{"formula": "chalcopyrite ZnSnSb2", "case": "Zn-site Ag (AgZn), 10% Ag substitution", "xc": "r2SCAN meta-GGA", "calculated gap between the highest occupied and lowest unoccupied levels [eV]": 0.000}
{"formula": "Pd3B", "sg": "Pnma, no. 62", "case": "(001)-oriented surface, slab thickness = 4.8 Å", "xc": "DFT (PBE)", "work function [eV]": 4.79}
{"formula": "RuNiSi2", "sg": "Pmn21, no. 31", "case": "(010)-oriented surface, slab thickness = 10.9 Å", "xc": "r2SCAN meta-GGA", "specific surface energy [J/m²]": 2.93}
{"formula": "CuO", "sg": "P42/mmc, no. 131", "xc": "vdW-DF-cx", "DOS near EF (about ±0.2 eV) [states/eV per atom]": 0.559, "average band velocity magnitude at EF [10⁵ m/s]": 2.957}
{"formula": "Ti2Sn2S7Se", "sg": "Cm, no. 8", "xc": "PBE+D3(BJ)", "atomic volume [Å3/atom]": 20.8}
{"formula": "Hf2TaNbWC5", "sg": "Cm", "xc": "rev-vdW-DF2", "DOS near EF (about ±0.4 eV) [states/eV per atom]": 0.310, "mixing energy relative to Hf2TaNb2C5 and Hf2TaW2C5 in the C2/m structure [meV atom⁻¹]": -3.415}
{"formula": "Bi2Sb2S3Te3", "sg": "C2/m, no. 12", "case": "atomically thin sheet, 2-layer", "xc": "optB88-vdW", "EA [eV]": 5.02}
{"formula": "SnPb3S2Se2", "case": "atomically thin sheet", "xc": "rSCAN", "remark": "doubtful: it includes the strain energy of another functional's geometry", "heat of formation [eV atom⁻¹]": -0.53}
{"formula": "In2GaAlSb3As", "sg": "Amm2", "xc": "DFT (PBEsol)", "mean As–neighbor distance (4 nearest neighbors) [Å]": 2.572}
{"formula": "MgCdS2O8", "sg": "Amm2", "xc": "MACE-MPA-0 (machine-learned potential)", "atomic volume [Å3/atom]": 12.5}
{"formula": "NbMoGe4", "sg": "Pmc21", "xc": "DFT-LDA", "DOS near EF (about ±0.4 eV) [states/eV per atom]": 0.374}
{"formula": "MnP-type NiSi", "sg": "Pnma", "case": "(001) surface, 11.2 Å film", "xc": "r2SCAN meta-GGA", "DOS near EF (about ±0.2 eV) [states/eV per atom]": 0.385}
{"formula": "Na2TaNbO6", "sg": "R3, no. 146", "xc": "DFT (PBE)", "remark": "doubtful", "harmonic average of the effective mass of holes over crystal directions [m_0]": 4.259}
{"formula": "rock-salt NaF", "sg": "Fm-3m", "xc": "DFT (PBEsol)", "calculated widest DOS gap near the Fermi level EF [eV]": 6.188, "calculated gap between the highest occupied and lowest unoccupied levels [eV]": 6.188, "experiment": "band gap = 11.5 eV"}
{"formula": "Ru3Ga", "sg": "I4/mmm, no. 139", "case": "(100)-oriented surface, slab thickness = 7.4 Å", "xc": "r2SCAN meta-GGA", "DOS near EF (about ±0.2 eV) [states/eV per atom]": 1.355}
{"formula": "Cu", "case": "(110) film, about 8 Å thick, with Au for the outermost Cu", "xc": "DFT (PBEsol)", "average distance from each atom to its closest neighbor [Å]": 2.518, "geometric thickness (center to center of the outermost atoms) [Å]": 6.708, "nearest-neighbor distance between a substituted site and the rest of the film [Å]": 2.625}